First-principles data

According to r2SCAN, Zn2HfTiN4 [I-4] has a volume of 12.7 Å³ per atom. At the optB86b-vdW level, thallium fluoride-I [P4/nmm, #129] shows a formation energy of -1.78 eV per atom. As measured, TlF (Pbcm) has a formation enthalpy of -324.7 kJ/mol (298 K). At the linear response in PBEsol level, rhombohedral CuS₂ (copper disulfide) [R-3m, #166] shows an electron-phonon coupling λ of 0.45. In the lab, CuS2 (Pa-3) shows an electron–phonon coupling constant of 0.47 (by McMillan's formula, from Tc and the Debye temperature). At the r²SCAN+rVV10 level, CuBr2Cl5 [P21/m] shows a formation energy of -0.31 eV per atom. At the r²SCAN, static, by perturbation theory level, B3 aluminum phosphide shows a powder-averaged static d of 13.44 pm/V and a largest static d for like polarisations of 18.37 pm/V. According to r²SCAN+rVV10, tetragonal Tl₂HgGeSe₄ [I-42m, #121] (remark: without LO-TO splitting) has a highest zone-center phonon frequency of 268 cm⁻¹. According to r2SCAN, trigonal LuCuTeSe [P3m1, #156] has a formation energy of -1.12 eV per atom. At the PBEsol level, cubic ErMg₃ [Pm-3m, #221] shows a formation energy of -0.03 eV per atom. According to HSE06, Hg2O [Cmcm] has a calculated least direct gap of 1.77 eV. At the HSE06 level, cubic Rb₂AgInBr₆ [Fm-3m, #225] shows a calculated band gap of 1.26 eV. At the r²SCAN+rVV10 level, tetragonal K₃PdH₃ [P4/mmm, #123] shows a net magnetic moment of 0.00 μB per atom. According to PBEsol, orthorhombic LuIn₂ [Cmmm, #65] has a resistivity at 300 K of 18.3 μΩ cm. According to PBEsol, quasi-harmonic to first order, alpha-lithium gallate has a mean linear thermal expansion at 300 K by PBEsol of 16.0 10⁻⁶/K, a mean Grüneisen parameter at 300 K by PBEsol of 1.61, a thermal expansion along a at 300 K by PBEsol of 12.8 10⁻⁶/K, a thermal expansion along b at 300 K by PBEsol of 12.8 10⁻⁶/K and a thermal expansion along c at 300 K by PBEsol of 22.2 10⁻⁶/K. In experiments on LiGaO2 (Pna21), the linear thermal expansion coefficient is 13.6 10⁻⁶/K (along c, 293 to 1423 K, high-temperature X-ray powder diffraction) and the linear thermal expansion coefficient is 21.1 10⁻⁶/K (along b, 293 to 1423 K, high-temperature X-ray powder diffraction). At the r2SCAN level, Lu₃Sc₂Ga₃O₁₂ garnet shows a static dielectric constant of 16.2. At the r²SCAN+rVV10 level, trigonal Zn₅Sb₂Br₄ [P321, #150] shows a calculated band gap of 2.22 eV. At the r2SCAN level, half-Heusler MgNiSb [F-43m] shows a volume of 18.3 Å³ per atom. At the r2SCAN level, LiTiIn2 [P4/mmm] shows a formation energy of -0.29 eV per atom. According to r2SCAN, tetragonal HgHfF₆ [I4/m, #87] has an electronic permittivity of 2.20, a lowest optical vibration at Γ of -27 cm⁻¹ and a highest vibration at Γ, with the longitudinal shift of 642 cm⁻¹. According to r2SCAN, hexagonal La₃PdPt₂Sn₃ [P-62m, #189] has an energy above competing phases of -9 meV/atom and a states at Fermi level of 0.34 per eV per atom. According to PBEsol, from the optical spectrum, Ti2Ag2Al [I4/mmm] (wavelength: 300, thickness: 10) has a plasma energy of the free electrons of 4.16 eV. According to PBEsol, tetragonal W₅SiB₂ [I4/mcm, #140] has a density of 16.09 g/cm³ and a states at Fermi level of 0.51 per eV per atom. According to r²SCAN+rVV10, trigonal Cs₂O (cesium oxide) [P-3m1, #164] has a static dielectric constant of 11.2. According to phonons alone in PBEsol, at 300 K, MgAl [P4/nmm] has a mean free path of electrons at 300 K of 16.8 nm. According to r2SCAN, AlB2-type VB2 [P6/mmm] has a formation energy of -0.77 eV per atom. When it is measured, the formation enthalpy is -48.7 kcal/mol (298 K).